First-principles data

ZrSnS₂Se₂ in P1̄ | rVV10 | average DOS within approximately ±0.4 eV of the Fermi level: 0.297 states/eV per atom
GaBPSb in P3m1, neutral Sb monovacancy (VSb), 36-atom cell, from the pure elements | PBEsol | formation energy E_f: 3.97 eV
ordered HgS₀.₅Te₀.₅ in I4̄2d, neutral Te on the Hg site (TeHg), 32-atom cell | LDA (remark: doubtful: the moment doesn't fit the electron count, so bands are partly filled on this k-mesh) | total magnetization of the cell: 0.662 Bohr magnetons | highest spin magnetic moment among all atomic sites: 0.312 Bohr magnetons
Ga5N2P2Sb in R3m, (11-20) surface, 5.5 Å film | BEEF-vdW | IP: 4.81 eV
Mg₂Sc₂Ir₄B in I4/mmm | PBEsol | atomic volume: 14.9 Å^3/atom
Fe₂Pt₂PdNi in Cm, (010) slab, 5.7 Å film | HSE06 | net spin moment: 1.47 Bohr magnetons per atom
Fe₄Pt₃Ni in P4/mmm | PBEsol | net spin moment: 1.60 Bohr magnetons per atom
RhPt2Sn4 in R-3m, (10-11) surface, 7.2 Å film | HSE06 | computed band gap: 0.00 eV
CsBi₂F₇, (100) slab, about 7 Å thick (on the ordered crystal's own axes), with Br for the outermost F | HSE06 | conduction band minimum below the vacuum level: 3.43 eV
ordered Zn₀.₈Cd₀.₂S₀.₈Se₀.₂ in I4̄ | r2SCAN | electron effective mass: 0.17 m_0
Rb₂VCl₄Br₂ in I4/mmm, (101) slab, 11.5 Å film | HSE06 | highest spin magnetic moment among all atomic sites: 1.006 Bohr magnetons
PtZn in Pmmn | HSE06 | bulk modulus K: 167 GPa
Pb₂CdTeSe₂ in C2 | PBEsol (remark: doubtful: it relaxed to a cell whose proportions differ from the given one's by over 8%) | atomic volume: 28.1 Å^3/atom
TiWCoPt in Pmmm, Pt-site Pb (PbPt), 1 in 8 | r2SCAN+rVV10+SOC | substitution energy: 2.77 eV
NiAg₂Cu₄ in I4mm | PBEsol | bulk modulus K: 154 GPa
TaVPt6 in P4/mmm, neutral V-on-Ta antisite, 32-atom cell | PBEsol | average DOS within approximately ±0.4 eV of the Fermi level: 0.860 states/eV per atom | degree of spin polarisation around EF: 69.64 % | highest spin magnetic moment among all atomic sites: 1.811 Bohr magnetons
SrPtPdO6 in P312, (11-20) surface, 5.2 Å film | r2SCAN+rVV10 | computed band gap: 0.68 eV
rocksalt ScP, P-site Se (SeP), 1 in 27 | PBEsol | substitution energy: -0.96 eV
ZnAl₂SeTe₃ in P1 | HSEsol | atomic volume: 28.3 Å^3/atom
HfRhAl in Pnma, Al-site Zn (ZnAl), 1 in 8 | HSE06 | average DOS within approximately ±0.4 eV of the Fermi level: 0.330 states/eV per atom
Sr₃NBi in Pm3̄m | r2SCAN | computed largest Eg near the Fermi energy: 0.596 eV | computed E_gap (HOMO-LUMO): 0.596 eV; vs experiment: band gap 0.89 eV (powder, diffuse reflectance)
MgZn₂S₃ in Cmc2₁, (100) slab, 5.8 Å film | LAK | conduction band minimum below the vacuum level: 3.19 eV
Ti₃VO₈ in C222 | HLE17 | net spin moment: 0.08 Bohr magnetons per atom
Hf₂NiCu₃Al₂ in P3m1, Hf-site W (WHf) (14-fold site), 1 in 8 | r2SCAN | a: 4.141 Å | c-axis lattice parameter: 7.839 Å | doped-site bond distance d_avg, averaged over the 14 nearest neighbours: 2.814 Å | volume change per atom: -1.404 %